First-principles data

When Pd₄AuGaP (P4/mmm) is calculated with r2SCAN-L, the volume is 15.6 Å³ per atom.
In the lab, ScGa (Cmcm) shows a volume of 19.98 Å³/atom (diffraction). We ran HSE06 on ScGa (Cmcm) and found that its volume is 20.1 Å³ per atom.
Experiment gives ZnO (P63mc) a volume of 11.90 Å³/atom (298 K, diffraction). When wurtzite ZnO (P63mc) is calculated with PBEsol, the volume is 11.8 Å³ per atom.
When GaSb₃N₃As (P3m1) is calculated with SCAN, the volume is 19.6 Å³ per atom.
When Sr₂MgAs₂ (Cmc2₁) is calculated with PBEsol, the volume is 28.0 Å³ per atom.
Measurements on TaCo3 (Pm-3m) find a volume of 12.36 Å³/atom (diffraction). When γ′-TaCo₃ is calculated with PET-MAD-S 1.6 (machine-learned potential), the volume is 11.7 Å³ per atom.
When Cu₂Al₂SO₃ (Cm) is calculated with PBEsol, the volume is 11.1 Å³ per atom.
When Rh2In3Sn (Fmm2) is calculated with MACE-MPA-0 (machine-learned potential), the volume is 20.3 Å³ per atom.
When Na₂BaSrP₂ (P4̄m2) is calculated with PBEsol, the volume is 30.0 Å³ per atom.
We ran PBEsol on In2AlGaSe4 (P1) and found that its volume is 25.8 Å³ per atom.
We ran MACE-MPA-0+D3(BJ) (machine-learned potential) on Sr₂Li₂MgO₂Se₂ (I4/mmm) and found that its volume is 16.9 Å³ per atom.
When In₃AlAsSb₃ (Amm2) is calculated with r2SCAN, the volume is 32.0 Å³ per atom.
Experiment gives CdSe (P63mc) a volume of 28.05 Å³/atom (diffraction). When CdSe (P4₂/mnm) is calculated with OFR2, the volume is 29.7 Å³ per atom.
We ran r2SCAN on HfNi2P2 (I4/mmm) and found that its volume is 12.7 Å³ per atom.
When Nb₆PdPt (Pm3̄) is calculated with r2SCAN, the volume is 17.3 Å³ per atom.
We ran r2SCAN on ZrMoRu (I4mm) and found that its volume is 16.9 Å³ per atom.
When FeNi₂Te₄ (C2/m) ((001) in-plane biaxial strain of +2%) is calculated with r2SCAN, the volume is 20.5 Å³ per atom.
We ran r2SCAN on MgHg₄S₃Te₂ (R3m) and found that its volume is 29.3 Å³ per atom.
When YAgSeTe (R3̄m) is calculated with PBE0+SOC, the volume is 27.3 Å³ per atom.
When LiS8 (P-1) (at 1.5 GPa) is calculated with rVV10, the volume is 20.4 Å³ per atom.
We ran PET-OMat-S (machine-learned potential) on scheelite-type BaWO4 (I41/a) (at 6 GPa) and found that its volume is 16.1 Å³ per atom.
When AgCu₂Sn (I4̄m2) is calculated with r2SCAN+SOC, the volume is 15.6 Å³ per atom.
We ran optPBE-vdW on Pd9Cd2In (P-3m1) and found that its volume is 16.6 Å³ per atom.
When BaSrN₆Cl₂ (Pm) is calculated with r2SCAN, the volume is 18.2 Å³ per atom.
We ran r2SCAN+SOC on HfAu₄Zn₃ (P4/mmm) and found that its volume is 16.6 Å³ per atom.
When Y6NbSe12 (R-3) is calculated with r2SCAN, the volume is 26.8 Å³ per atom.
When TiSi₃C₄ (P3m1) (+2.4% uniaxial deformation along [11̄00]) is calculated with r2SCAN, the volume is 11.2 Å³ per atom.
When MgTi₂Rh₃ (P4/mmm) is calculated with PBEsol, the volume is 14.6 Å³ per atom.
When NiAu₃ (P4/mmm) ((001) in-plane biaxial strain of -4.5%) is calculated with MACE-MPA-0 (machine-learned potential), the volume is 16.0 Å³ per atom.
When BaAgAuS₂ (Cmme) is calculated with PET-OMAD-S (machine-learned potential), the volume is 22.2 Å³ per atom.
When Pb₂Hg₄Se₃S₃ (P1) is calculated with PBEsol (remark: doubtful: it relaxed to a cell whose proportions differ from the given one's by over 8%), the volume is 28.7 Å³ per atom.
When La₃AuAl₃Si₂ (P6̄2m) is calculated with PBEsol, the volume is 21.9 Å³ per atom.